Computed values

1. rhombohedral Hf2NiFeO6 in R3, biaxially strained by +1.5% in the (0001) plane: PBEsol atomic volume 11.4 Å³ per atom
2. C in Fd-3m, +2.4% biaxial strain in the (001) plane: PBE atomic volume 6.1 Å³ per atom; vs experiment: unstrained C (Fd-3m): volume 5.67 Å³/atom (diffraction)
3. tetragonal PbHgF6 in P4/mmm: r2SCAN+D3(BJ) atomic volume 20.8 Å³ per atom
4. Sn4CuAu3 in P-3m1, +1% biaxial strain in the (0001) plane: AM05 atomic volume 22.0 Å³ per atom
5. beta-GaSe in P63/mmc: r2SCAN+D4 atomic volume 24.7 Å³ per atom; vs experiment: volume 24.24 Å³/atom (diffraction)
6. trigonal MoWSe3Te in P3m1, ε_[1-100] = -3%, uniaxial: rev-vdW-DF2 atomic volume 21.3 Å³ per atom
7. rock-salt columbium carbide: LDA atomic volume 10.9 Å³ per atom; vs experiment: volume 11.16 Å³/atom (diffraction)
8. trigonal tellurium: PET-OMat-S (machine-learned potential) (remark: doubtful: it relaxed to a cell whose proportions differ from the given one's by over 8%) atomic volume 35.2 Å³ per atom; vs experiment: volume 33.99 Å³/atom (diffraction)
9. trigonal AlGaN2 in P3m1: PBE+D3(BJ) atomic volume 11.2 Å³ per atom
10. orthorhombic TaNbSi2 in Pmm2, ε_[001] = -2%, uniaxial: PBE atomic volume 15.9 Å³ per atom
11. orthorhombic Pt2MoSi3 in Pmc21: rev-vdW-DF2 atomic volume 14.9 Å³ per atom; vs experiment: volume 14.57 Å³/atom (293 K, diffraction)
12. rhombohedral AlIn3O6 in R3: SevenNet-0 (machine-learned potential) atomic volume 12.0 Å³ per atom
13. orthorhombic Al2LiNaS4 in C2221: PBEsol atomic volume 21.7 Å³ per atom
14. monoclinic PtSn3S6Se2 in Cm: PBE+D3(BJ) atomic volume 22.0 Å³ per atom
15. WC-type MoN in P-6m2, +2.4% biaxial strain in the (0001) plane: r2SCAN atomic volume 10.4 Å³ per atom; vs experiment: unstrained MoN (P63mc): volume 10.01 Å³/atom (diffraction)
16. Y2InGaO6 in P-6m2, at 3 GPa: PBE atomic volume 13.4 Å³ per atom
17. monoclinic Pb2SeTe in C2/m: rev-vdW-DF2 atomic volume 31.4 Å³ per atom
18. Re5Ni in Cmmm, at 7.5 GPa: PBEsol atomic volume 13.6 Å³ per atom
19. monoclinic PdFeB in Cm: PBE atomic volume 10.7 Å³ per atom
20. tetragonal CdTeMoO6 in P-421m, biaxially strained by +1.2% in the (001) plane: PET-OMat-S+D3(BJ) (machine-learned potential) atomic volume 14.4 Å³ per atom; vs experiment: unstrained CdTeMoO6 (P-421m): volume 14.07 Å³/atom (293 K, diffraction)
21. monoclinic FeMnMg3O5 in Cm: PBE+U atomic volume 10.2 Å³ per atom
22. MnCoFe6 in R-3m: MEAM (force field) atomic volume 11.7 Å³ per atom
23. Ni3P in Pm-3m: PBEsol atomic volume 10.3 Å³ per atom; vs experiment: Ni3P (I-4): volume 10.98 Å³/atom (diffraction)
24. orthorhombic SnNiMn5Ge in Amm2, ε_[001] = -0.5%, uniaxial: PBE atomic volume 12.9 Å³ per atom
25. rhombohedral ZnCdSeTe in R3m, biaxially strained by -1.2% in the (10-10) plane: LDA atomic volume 26.7 Å³ per atom
26. rock-salt muriate of potash: r2SCAN atomic volume 31.0 Å³ per atom; vs experiment: volume 31.08 Å³/atom (298 K, diffraction)
27. orthorhombic Nb3TaC4 in Pmmm, ε_[001] = +1.5%, uniaxial: r2SCAN atomic volume 11.3 Å³ per atom
28. trigonal Al4N3As in P3m1: r2SCAN+D3(BJ) (remark: doubtful: the cell may not be fully relaxed) atomic volume 19.2 Å³ per atom
29. tetragonal SnZrTe4 in P-4m2: PET-OMat-S (machine-learned potential) atomic volume 32.5 Å³ per atom
30. trigonal Cd2SeTe in P3m1: PBEsol atomic volume 31.2 Å³ per atom
31. orthorhombic TaW2Si6 in Fmmm: PBE+rVV10L atomic volume 14.0 Å³ per atom
32. open-framework elemental silicon (Si24), at p = 6 GPa: PET-MAD-S 1.6 (machine-learned potential) atomic volume 20.4 Å³ per atom; vs experiment: Si (Fd-3m) at ambient pressure: volume 20.02 Å³/atom (298 K, diffraction)